{"formula": "Ni5Pt4", "sg": "I4/mmm", "xc": "EAM (force field)", "c44 [GPa]": 80.85, "VRH Poisson's ratio": 0.374, "longitudinal wave speed cL in a polycrystal [km/s]": 4.179, "shear sound speed (polycrystalline) [km/s]": 1.877, "Debye temperature derived from elastic moduli [K]": 272.7}
{"formula": "BiInNi", "sg": "F-43m", "xc": "DFT-PBEsol", "c44 [GPa]": 22.01, "VRH Poisson's ratio": 0.346, "longitudinal wave speed cL in a polycrystal [km/s]": 3.518, "shear sound speed (polycrystalline) [km/s]": 1.706, "Debye temperature derived from elastic moduli [K]": 206.0}
{"formula": "Ga2Al2BAs5", "sg": "R3m", "xc": "PET-OMat-S (machine-learned potential)", "c44 [GPa]": 38.25, "VRH Poisson's ratio": 0.248, "empirically predicted hardness HV [GPa]": 6.393, "longitudinal wave speed cL in a polycrystal [km/s]": 5.344, "shear sound speed (polycrystalline) [km/s]": 3.094, "Debye temperature derived from elastic moduli [K]": 366.4}
{"formula": "P2ScZr", "sg": "R-3m", "xc": "PET-OMAD-S (machine-learned potential)", "c44 [GPa]": 100.2, "VRH Poisson's ratio": 0.271, "longitudinal wave speed cL in a polycrystal [km/s]": 6.709, "shear sound speed (polycrystalline) [km/s]": 3.762, "Debye temperature derived from elastic moduli [K]": 476.5}
{"formula": "ZnSiO3", "sg": "R3m", "xc": "MACE-MPA-0+D3(BJ) (machine-learned potential)", "c44 [GPa]": 84.90, "VRH Poisson's ratio": 0.351}
{"formula": "Pd8W", "sg": "I4/mmm", "xc": "EAM (force field)", "c44 [GPa]": 60.81, "largest normal-mode wavenumber at the simulation cell's Brillouin-zone center [cm^-1]": 180.8, "VRH Poisson's ratio": 0.391, "longitudinal wave speed cL in a polycrystal [km/s]": 4.173, "shear sound speed (polycrystalline) [km/s]": 1.763, "Debye temperature derived from elastic moduli [K]": 239.6}
{"formula": "Ca2Au2AsSb", "sg": "P3m1", "xc": "SevenNet-0 (machine-learned potential)", "c44 [GPa]": 14.74, "VRH Poisson's ratio": 0.368, "longitudinal wave speed cL in a polycrystal [km/s]": 2.902, "shear sound speed (polycrystalline) [km/s]": 1.326, "Debye temperature derived from elastic moduli [K]": 153.3}
{"formula": "Co8Ti", "sg": "I4/mmm", "xc": "PET-OMat-S (machine-learned potential)", "c44 [GPa]": 116.0, "VRH Poisson's ratio": 0.306, "longitudinal wave speed cL in a polycrystal [km/s]": 5.804, "shear sound speed (polycrystalline) [km/s]": 3.070, "Debye temperature derived from elastic moduli [K]": 455.6}
{"formula": "AlAsCdSe", "sg": "R3m", "xc": "DFT-r2SCAN", "c44 [GPa]": 24.16, "VRH Poisson's ratio": 0.305, "longitudinal wave speed cL in a polycrystal [km/s]": 4.594, "shear sound speed (polycrystalline) [km/s]": 2.434, "Debye temperature derived from elastic moduli [K]": 275.6}
{"formula": "Ag6Al", "sg": "R-3", "xc": "EAM (force field)", "c44 [GPa]": 25.88, "VRH Poisson's ratio": 0.363, "longitudinal wave speed cL in a polycrystal [km/s]": 3.838, "shear sound speed (polycrystalline) [km/s]": 1.782, "Debye temperature derived from elastic moduli [K]": 232.6}
{"formula": "IrSn4", "sg": "P4/nbm", "xc": "PET-MAD-S 1.6 (machine-learned potential)", "c44 [GPa]": 36.90, "VRH Poisson's ratio": 0.251, "longitudinal wave speed cL in a polycrystal [km/s]": 3.504, "shear sound speed (polycrystalline) [km/s]": 2.021, "Debye temperature derived from elastic moduli [K]": 234.8, "experimental value": "IrSn4 (P3121): Debye temperature = 255 K (single crystal, calorimetric, low-temperature specific heat)"}
{"formula": "Co2MoSi3", "sg": "R3m", "xc": "MACE-MPA-0 (machine-learned potential)", "c44 [GPa]": 59.52, "VRH Poisson's ratio": 0.338, "longitudinal wave speed cL in a polycrystal [km/s]": 6.795, "shear sound speed (polycrystalline) [km/s]": 3.363, "Debye temperature derived from elastic moduli [K]": 468.2}
{"formula": "BaHg2Ga3", "sg": "P6/mmm", "xc": "PET-MAD-S 1.6 (machine-learned potential)", "c44 [GPa]": 9.97, "VRH Poisson's ratio": 0.365, "longitudinal wave speed cL in a polycrystal [km/s]": 2.675, "shear sound speed (polycrystalline) [km/s]": 1.232, "Debye temperature derived from elastic moduli [K]": 142.1}
{"formula": "Ag2Cu3Pd6", "sg": "R-3m", "xc": "EAM (force field)", "c44 [GPa]": 35.52, "VRH Poisson's ratio": 0.378}
{"formula": "CFeMgNi2", "sg": "P4/mmm", "xc": "SevenNet-l3i5 (machine-learned potential)", "c44 [GPa]": 34.46, "VRH Poisson's ratio": 0.330, "longitudinal wave speed cL in a polycrystal [km/s]": 6.090, "shear sound speed (polycrystalline) [km/s]": 3.069, "Debye temperature derived from elastic moduli [K]": 455.0}
{"formula": "As2BeCs4", "sg": "R-3m", "xc": "DFT-HSE06", "c44 [GPa]": 4.34, "VRH Poisson's ratio": 0.303, "longitudinal wave speed cL in a polycrystal [km/s]": 2.385, "shear sound speed (polycrystalline) [km/s]": 1.268, "Debye temperature derived from elastic moduli [K]": 119.7}